Simulation summary

Ag1 Al4 Li3 Te8 (P-4), wavelength: 1550 | crystal optics for second-harmonic generation (r2SCAN's bands, shifted to HSE06's gap) | birefringence at 1550 nm: 0.024 | shortest phase-matched harmonic: 1361 nm
r-boron nitride, wavelength: 1550 | crystal optics for second-harmonic generation (r2SCAN's bands, shifted to HSE06's gap) | birefringence at 1550 nm: 0.450 | shortest phase-matched harmonic: 228 nm; vs expt.: BN (hexagonal layered (hBN), P63/mmc): size of the birefringence = 0.9 (single crystal, at 250 nm, optically negative, imaging spectroscopic ellipsometry)